First-principles data

Compound, Space group, System, Theory, Calculated energy band gap [eV], observed
calcite-type cadmium(II) carbonate, -, -, LDA, 2.82, -
WTaGe2, P4/mmm, -, PBE, 0.00, -
Hf2SiN4, Pm, in the unit cell of Ge2SiN4, B3LYP, 2.02, -
W2SeTe3, P3m1, "-4.5% [1-100] uniaxial strain, lateral dimensions fixed", LDA, 0.57, -
thallium thiogallate, -, sheet, HSE06@PBE, 2.08, -
petedunnite (CaZnSi2O6), C2/c, +1.5% shear strain between [100] and [010], PBE0@PBE, 7.12, -
ZrHfS2Se2, P3m1, "+2.4% (0001) biaxial strain, out-of-plane dimension fixed", r2SCANh, 1.41, -
arsenic mononitride, Cmc21, -, HSE06@PBE, 2.14, -
Cs2HgF4, I4/mmm, +3% biaxial strain in the (001) plane, B3LYP, 4.35, -
ZnHg3Se2TeS, Pm, under biaxial strain of +2% in the (001) plane, PBEsol, 0.00, -
Zr2SrBaO6, R3m, -, PBE, 3.29, -
MoSTe, R3m, under biaxial strain of -2.4% in the (0001) plane, r2SCAN+D3(BJ), 0.69, -
silver aluminium oxide, R-3m, -, HSE06@PBE, 2.52, "band gap 3.2 eV (3-layer polytype, powder, diffuse reflectance)"
Al5ZnCu3Mn3, P4mm, uniaxial strain ε = +0.8% along [100], PBEsol, 0.00, -
Ge3Si3N8, Cc, -, HSE06@PBE, 4.91, -
anatase (titanium(IV) oxide), -, at 4.5 GPa, GFN1-xTB (tight binding), 1.71, "TiO2 (anatase, I41/amd) at ambient pressure: band gap 3.2 eV"
Sc5AlN6, R3, on the lattice of Ga5AlN6, LDA, 3.08, -
hexagonal WO3, P6/mmm, -, PBEsol, 0.59, "WO3 (hexagonal, P6/mmm): optical gap 3.17 eV (nanostructure, hydrothermal nanosheet film grown with 20% ethanol, UV-Vis Tauc plot)"
SnGe5N8, R-3m, at 4 GPa, HSE06@PBE, 2.95, -
forsterite (dimagnesium silicate), -, uniaxial strain ε = -1.6% along [100], r2SCAN, 5.69, unstrained Mg2SiO4 (Pnma): optical gap 8.4 eV (optical absorption and reflectivity)
CuAgCl2, R-3m, -, PBE, 0.16, -
NbBiLi2O6, Fm-3m, -, HSE03, 2.21, -
B2NP, R3m, "+1.5% biaxial strain in the (0001) plane, other dimensions held", GW (G0W0@PBE), 1.46, -
Cu2FCl, P4/mmm, at 4 GPa, PBE+U, 1.21, -
α-Ga2O3, R-3c, "+2.4% uniaxial strain along [0001], other dimensions held", HSE06@PBE, 3.69, "unstrained Ga2O3 (α, corundum, R-3c): band gap 5.1 eV"
Pb3SnS4, Cmmm, -, LDA, 0.00, -
pyrite-type platinum diarsenide, -, -, HSE06@PBE, 0.60, band gap 0.5 eV
Zr3TiO8, P-4m2, at 5 GPa, LDA, 2.29, -
MoTaS2Se2, P-6m2, uniaxial strain ε = -1.5% along [1-100], PBE+D3(BJ), 0.00, -
AlInN2, P-6m2, -, r2SCAN0, 2.71, "Al0.5In0.5N (alloy, wurtzite, P63mc): optical gap 2.56 eV (film, sputtered on sapphire, degenerate n-type 10^20-10^21 cm-3, Burstein-Moss shifted)"
Pd2CoMn, Pmmm, "+2.4% (100) biaxial strain, out-of-plane dimension fixed", PBE, 0.00, -
dimolybdenum nitride, R-3m, under biaxial strain of -2.25% in the (0001) plane, PBE, 0.00, "unstrained Mo2N (phase not stated): band gap 0 eV (a metal, no gap)"